Formula	Space group	Case	Theory	Remark	Result	experiment
Sr2CaAg3	P-3m1	(10-10) surface, 9.3 Å film	GGA-PBEsol	-	surface energy σ 0.7 J m-2	-
ZrMoSi	Pnma	-	HSE06	-	calculated band-gap energy 0.0 eV	-
Pu2Pd2In	P4/mbm	-	r²SCAN	not the ground state	magnetic moment per atom 2.1 μB/atom	-
Be2SnGeP4(100) slab	I-4	10.5 Å thin film	vdW-DF2	doubtful: it includes the strain energy of another functional's geometry	surface energy σ 0.9 J m-2	-
Rb3LuP2O8	P-3m1	neutral Rb vacancy (VRb) (7-fold site), 42-atom supercell	HSE06	doubtful: the run may have ended in a false, metastable or unconverged electronic or spin state	calculated largest energy gap near the Fermi level 6.353 eV; calculated HOMO-LUMO gap 0.000 eV; maximum local spin moment 0.088 μB	-
RuFeTe4	P2/m	neutral Fe vacancy (VFe), 24-atom simulation cell, with respect to the elemental phases	r2SCAN+rVV10	-	formation energy E_f 1.3 eV	-
BeCu2SiTe4	I-42m	Se atom occupying a Te lattice site (SeTe), 1/16 substitution	r²SCAN	-	calculated largest energy gap near the Fermi level 0.287 eV; calculated HOMO-LUMO gap 0.287 eV	-
TiPt2Cu(100) slab	I4/mmm	5.8 Å thin film	EAM (force field)	-	surface energy σ 2.1 J m-2	-
Cd3ZnS3Se(010) slab	Cm	6.1 Å thin film	r2SCAN+D3(BJ)	doubtful: it includes the strain energy of another functional's geometry	surface energy σ 0.5 J m-2	-
Ir2RhAl8	Immm	(001) surface, 5.7 Å film	HSE12s	-	WF 4.7 eV	-
Sc4IrCu2Al	R-3m	(10-10) surface, 6.6 Å film	r²SCAN	-	surface energy σ 1.6 J m-2	-
Nb5IrRh4	P4/mmm	(101) surface, 8.4 Å film	GGA-PBEsol	-	surface energy σ 2.9 J m-2	-
Cr2Si2O7	C2/m	neutral O vacancy (site 3 of 3), 33-atom cell	r²SCAN	not the ground state	average outward relaxation of the first-neighbor shell around the defect 0.077 Å; maximum host-atom displacement Δr_max 0.896 Å	-
FeCo5Ni12	Cmmm	(010) surface, 10.5 Å film	r²SCAN	-	surface energy σ 2.5 J m-2	-
Sc2Rh5B2Ge	P4/mbm	Ta atom occupying a Sc lattice site (TaSc), 1/8 substitution	r²SCAN	-	lattice constant a 9.104 Å; unit-cell edge length c 3.167 Å; average bond length at the dopant site (17 nearest neighbors) 2.900 Å; ΔV_atom/V_atom -0.115 %	-
La4Hf2TiO12	R-3	-	HSE06	-	density 7.725 g/cc; ⟨dNN⟩ 2.083 Å; lattice constant a 5.706 Å; unit-cell edge length c 26.36 Å; mean Ti–neighbor distance (6 nearest neighbors) 1.974 Å; mean Hf–neighbor distance (6 nearest neighbors) 2.079 Å	-
gallium(I) chloride	C2/m	freestanding sheet, 2L	r2SCAN+D3(BJ)	-	energy of cleavage 0.2 J m-2	-
CeRh3B2	P6/mmm	neutral Ce vacancy (VCe), 36-atom supercell	GGA-PBEsol	-	average outward relaxation of the first-neighbor shell around the defect -0.021 Å; maximum host-atom displacement Δr_max 0.342 Å	-
PtPdNi3	C2/m	-	r2SCAN+rVV10	-	DOS near EF (about ±0.4 eV) 1.016 states/eV per atom; spin polarization around the Fermi energy -65.79 %; maximum local spin moment 0.949 μB	-
Ca3Ag2Zn2P4	P-3m1	neutral Zn vacancy (VZn), 33-atom simulation cell, with respect to the elemental phases	r²SCAN	-	formation energy E_f 1.4 eV	-
La2Mn2CGe2	C2/m	(010) surface, 8.2 Å film	GGA-PBEsol	-	DOS near EF (about ±0.2 eV) 0.729 states/eV per atom; spin polarization around the Fermi energy -3.79 %; maximum local spin moment 2.285 μB	-
CuAgIn4Sb2Se4	C222	-	GGA-PBEsol	-	formation energy -0.2 eV per atom	-
β-plumbic oxide(110) slab	P42/mnm	14.1 Å thin film	GGA-PBEsol	-	WF 7.5 eV	-
CsPbCO3F	P-6m2	-	CAM-B3LYP	-	calculated largest energy gap near the Fermi level 8.127 eV; calculated HOMO-LUMO gap 8.127 eV	band gap = 4.1 eV (experimental value quoted from Tran et al. 2014)
MgZrPdZn(110) slab	F-43m	4.6 Å thin film	GGA-PBEsol	-	surface energy σ 1.5 J m-2	-
InSb3STe5	Cm	freestanding sheet, 2L	HSE06+D3	-	calculated lowest direct band-gap energy E_dir 0.859 eV	-
Cu4Cd2TiSnSe4Te4	Amm2	-	r²SCAN	-	mean Ti–neighbor distance (4 nearest neighbors) 2.536 Å	-
diindium pentatelluride(II)	C2/c	freestanding sheet, 3L	rVV10	-	⟨dNN⟩ 2.870 Å; thickness between the outermost atoms 17.88 Å; average spacing between adjacent layers 6.802 Å	-
silver monoiodide	P63mc	neutral Ag vacancy (VAg) (site 2 of 2), 32-atom supercell	LDA	-	calculated largest energy gap near the Fermi level 1.542 eV; calculated HOMO-LUMO gap 0.000 eV	undoped AgI (phase not stated): band gap = 2.8 eV (298 K)
CaHf4Zn5	P4/mmm	-	HSEsol	-	DOS near EF (about ±0.2 eV) 0.250 states/eV per atom	-
CaLaCuSSe2	Cmcm	neutral Cu vacancy (VCu), 36-atom simulation cell, with respect to the elemental phases	GGA-PBEsol	-	formation energy E_f 1.1 eV	-
HfPt4Se10	P-3m1	neutral Se vacancy (VSe) (site 1 of 5), 45-atom simulation cell, with respect to the elemental phases	SOGGA	doubtful: it includes the strain energy of another functional's geometry	formation energy E_f 2.1 eV	-